{"compound": "fluorite cadmium difluoride", "system": "-3.6% biaxial strain in the (001) plane, other dimensions held", "method": "DFT-PBEsol", "calculated direct gap E_g,dir [eV]": 3.494, "experiment": "unstrained CdF2 (Fm-3m): smallest direct gap = 8.4 eV"}
{"compound": "Zn6Cd2S6TeSe", "space_group": "Pm", "system": "+3% biaxial strain in the (100) plane, other dimensions held", "method": "DFT-PBEsol", "mean NN distance [Å]": 2.416, "minimum first-shell coordination distance d_min of Te [Å]": 2.589, "distance from tellurium to the furthest atom in its first coordination sphere [Å]": 2.645}